DFT results

optPBE-vdW run on As3 Ba2 Ta1, (100) slab, slab thickness of about 13 Å, surface indexed in the ordered cell (remark: doubtful) finished: density of states N(E) averaged over approximately EF ± 0.2 eV = 0.395 states/eV per atom
MACE-MPA-0 (machine-learned potential) run on Al1 As5 B1 Ga3 (Cm) finished: heat of formation = -0.21 eV atom⁻¹
HLE16 run on Hf3 Pt1 S8, 2D form finished: EA = 6.64 eV
HSE12s run on Cu2 Ga1 Ni3 (P-3m1) finished: calculated electronic band gap = 0.00 eV
r2SCAN meta-GGA run on Al5 Co2 Ni2 Ru1 (Cm) finished: a = 7.065 Å, length of lattice vector b = 4.078 Å, cell length c = 8.666 Å, volumetric mass density = 6.512 g cm⁻³, mean nearest-neighbour (NN) spacing = 2.474 Å, angle β between the conventional lattice vectors a and c = 105.7 degrees
HSE06 hybrid DFT run on ordered Cd0.5Zn0.5S (I-42d), (110) face, 6.0 Å thick film finished: surface formation energy = 0.46 J/m^2
r²SCAN+D3(BJ) run on Hf2 S7 Se1 Sn2 (P3m1), neutral Hf vacancy (VHf) (site 1 of 2), 36 atoms per supercell finished: average outward relaxation of the first-neighbor shell around the defect = -0.225 Å, maximum atomic displacement in the host lattice = 0.838 Å
r2SCAN meta-GGA run on O1 Si1 Sr3 (Imma), Sb substituting for Si (SbSi), 1/8 substitution finished: calculated largest energy gap near the Fermi level = 0.369 eV, calculated HOMO-LUMO gap = 0.000 eV [experiment: O1 Si1 Sr3 (Pnma): optical gap 0.84 eV (from a Tauc plot for a direct gap, at room temperature, by diffuse reflectance, on a pressed powder)]